DFT-r2SCAN gives BaAg<sub>2</sub>Sn<sub>2</sub> (C2/m) an atomic volume of 27.0 Å³ per atom. Measurements on BaAg2Sn2 (I4/mmm) find a volume of 26.26 Å³/atom (diffraction).
DFT-r2SCAN gives TlPb<sub>2</sub>TaO<sub>6</sub> (C2/m) an atomic volume of 14.3 Å³ per atom.
DFT-r2SCAN predicts that La<sub>2</sub>Ir<sub>3</sub>ZnAl<sub>4</sub> (P-4m2) has an atomic volume of 19.1 Å³ per atom.
DFT-r2SCAN gives Na<sub>6</sub>HgF<sub>12</sub> (R-3) an atomic volume of 13.9 Å³ per atom.
r2SCAN+rVV10 gives Rb<sub>2</sub>UPu<sub>2</sub>Se<sub>6</sub> (C2/m) an atomic volume of 33.9 Å³ per atom.
DFT-r2SCAN gives YAg<sub>2</sub>F<sub>5</sub> (Pnma) an atomic volume of 13.8 Å³ per atom.
DFT-r2SCAN predicts that VAlGe (P3212) has an atomic volume of 14.6 Å³ per atom.
DFT-r2SCAN predicts that La4B2N5 (C2/m) has an atomic volume of 15.0 Å³ per atom.
r2SCAN+rVV10 predicts that Cs<sub>2</sub>S<sub>3</sub> (Cmc2<sub>1</sub>) has an atomic volume of 33.4 Å³ per atom. When it is measured, the volume is 34.21 Å³/atom (diffraction).
DFT-r2SCAN predicts that Rb<sub>3</sub>Cu<sub>2</sub>MgCl<sub>9</sub> (P-3m1) has an atomic volume of 23.8 Å³ per atom.
r2SCAN+U+rVV10 predicts that Li2MnBr5 (Cm) has an atomic volume of 26.5 Å³ per atom.
DFT-r2SCAN gives HfZrNiP (P2<sub>1</sub>/m) an atomic volume of 16.4 Å³ per atom.